Formula; Space group; Case; Functional; Remark; Result; measured
Ti2HfCN2; P-3m1; -; WC; -; density of states within about 0.4 eV of the Fermi level 0.340 states/eV per atom; -
rhombohedral Ca3Pd2Ag7; R-3m; -; r2SCAN meta-GGA; -; energy of formation -0.29 eV/atom; -
monoclinic Sr2GeNAs; P2_1/m; -; DFT (PBEsol); without LO-TO splitting; top optical phonon 643 cm-1; -
Sc2S3; R-3c; (10-10) surface, 5.5 Å film; HISS; -; calculated smallest direct gap 3.290 eV; bulk Sc2S3 (Fddd): band gap = 2.8 eV
trigonal La3IrIn3Sn2; P31m; neutral vacant In site, 27-atom cell; HSE06 hybrid DFT; -; density of states within about 0.4 eV of the Fermi level 0.336 states/eV per atom; -
tetragonal OsO2Cl2; I4/mmm; sheet, 2 layers; DFT-LDA; doubtful; net moment 0.00 μB/atom; -
Pt4Cu3Al3; P3m1; neutral Pt vacancy (next to 4 Al and 4 Cu), 30-atom cell; rev-vdW-DF2; -; density of states within about 0.4 eV of the Fermi level 0.368 states/eV per atom; -
orthorhombic ZrCoSi; Cmcm; -; HSE06 hybrid DFT; -; density of states within about 0.4 eV of the Fermi level 0.361 states/eV per atom; -
monoclinic YS2 (0 0 1) surface; P2_1/c; 15.4 Å film; r2SCAN meta-GGA; -; ionization energy 5.55 eV; -
beta-InSe; -; Co on the In site, 1 in 16; DD-RSH-CAM; -; "calculated widest gap near the Fermi level 0.745 eV; calculated gap between filled and empty levels 0.369 eV; net spin moment of the cell 2 μB; largest spin moment on one atom 2.724 μB"; InSe (P63/mmc): band gap = 1.34 eV (as the energy of the lowest free exciton, at 17 K, by optical absorption, on a single crystal)
hexagonal TaIrAl (10-10) surface; P-62m; 19.3 Å film; r2SCAN meta-GGA; -; "mean distance to the nearest neighbour 2.626 Å; distance between the film's outermost nuclei 17.41 Å; shortest distance between two atoms 2.500 Å"; -
cubic ordered Hf0.5Zr0.5V2; F-43m; neutral Hf antisite on the vanadium site, 24-atom cell, from the pure elements; PET-OMat-S (machine-learned potential); -; defect formation energy 0.69 eV; -
monoclinic LiAuP2 (0 1 0) surface; C2/m; 11.3 Å film; TM; doubtful: it includes the strain energy of another functional's geometry; surface energy 0.98 J/m2; -
orthorhombic Ag9Cu (1 1 0) surface; Pmmm; 4.6 Å film; HSE12s; -; work function 4.51 eV; -
tetragonal YAuBi2 (1 0 0) surface; P4/nmm; 9.2 Å film; DFT (PBEsol); -; work function 3.93 eV; -
Ba2Au2Al6Si3; I4mm; -; HSEsol; -; density of states within about 0.4 eV of the Fermi level 0.264 states/eV per atom; -
In3Sn4; I4/mmm; Si substituting for In (next to 8 In and 4 Sn), 1 in 15; AM05; -; density of states within about 0.4 eV of the Fermi level 0.475 states/eV per atom; -
trigonal TaMo3S7Se; P3m1; neutral vacant Se site, 48-atom cell; r2SCAN+D3(BJ); -; density of states within about 0.4 eV of the Fermi level 0.223 states/eV per atom; -
rhombohedral BaPdAg2 (11-20) surface; R-3m; 6.9 Å film; DFT-LDA; -; work function 3.32 eV; -
trigonal WMoCr; P3m1; neutral vacant Cr site (next to 3 Cr, 5 Mo and 6 W), 36-atom cell; r2SCAN meta-GGA; -; density of states within about 0.4 eV of the Fermi level 0.568 states/eV per atom; -
FeSi-type RuSi; P213; Mn substituting for Si, 1 in 16; DFT (PBEsol); -; substitution energy 1.93 eV; -
rhombohedral La4Ni3Pb4; R3; neutral Ni antisite on the La site (7-fold site), 33-atom cell; PBEsol+DMFT; -; "largest lasting moment of a d shell in the paramagnet 0.100 μB; largest instantaneous moment of a d shell 1.014 μB"; -
cubic ZnGaBi (1 1 0) surface; F-43m; 18.6 Å film; rev-vdW-DF2; doubtful: it includes the strain energy of another functional's geometry; surface energy 0.47 J/m2; -
tetragonal Y4Au3Zn (1 1 0) surface; P4/mmm; 12.6 Å film; HSE06 hybrid DFT; -; work function 3.42 eV; -